First-principles data

MoLuN₃ (space group Ama2)
functional: DD-r2SCANH
computed direct gap E_g,dir: 2.470 eV
median optical excitation energy: 6.058 eV

Zn₆MgS₆Se (space group R3m)
functional: SG4
computed direct gap E_g,dir: 1.504 eV

Sc₅RbTe₈ (space group C2/m), uniaxial [100] strain of -2%
functional: HSE06 hybrid DFT
computed direct gap E_g,dir: 1.195 eV

C₆N₄ (space group P2₁/c)
functional: PBEsol+D3(BJ)
computed direct gap E_g,dir: 2.100 eV

C₃₂H₃₀O₈S₂ (space group P-1)
functional: HISS
computed direct gap E_g,dir: 1.301 eV

Mo₂SSe₂Te (space group P3m1), ε_biax = +1% in the (0001) plane
functional: GLLB-SC
computed direct gap E_g,dir: 0.688 eV

Sc₂H₂FBr₃ (space group P3m1), [11-20], [0001] shear strain component = +2.25%
functional: M06-SX
computed direct gap E_g,dir: 4.564 eV

NiZr₂S₄ (space group Cm), uniaxial [010] strain of -4.5%
functional: HSE06 hybrid DFT
computed direct gap E_g,dir: 0.422 eV

C₂H₆IP (space group Pbca)
functional: DD-PBE0+SOC
computed direct gap E_g,dir: 5.269 eV

Zn2SSe (space group R3m), at 3 GPa
functional: HSE06@PBE
computed direct gap E_g,dir: 2.690 eV

InLaTeSe (space group Pm), keeping the LaAlTeSe lattice
functional: HSE06 hybrid DFT
remark: doubtful: a control may not isolate what it is meant to, or may not be quite as described
computed direct gap E_g,dir: 0.840 eV

HgZnCdMgS₄ (space group I-4)
functional: TASK
computed direct gap E_g,dir: 2.585 eV

21R-SiC, uniaxial [1-100] strain of -2%
functional: WC
computed direct gap E_g,dir: 2.830 eV
measured: unstrained SiC (3C, F-43m): smallest direct gap 6.0 eV (298 K)

TaYO₄ (space group P-4m2), under 2.5 GPa
functional: HSE06@PBE
computed direct gap E_g,dir: 4.784 eV
measured: TaYO4 (C2/c) at ambient pressure: optical gap 5.0 eV (single crystal, absorption edge from Tauc plots of polarized transmittance)

Cd₂Cu₂Cs₂Se₃S (space group Cm), uniaxially strained by +2.25% along [100], zero transverse strain
functional: M06-SX
computed direct gap E_g,dir: 3.376 eV

CO2 (space group Pa-3), +3% uniaxial strain along [110], other dimensions held
functional: r2SCAN+D3(BJ)
computed direct gap E_g,dir: 7.444 eV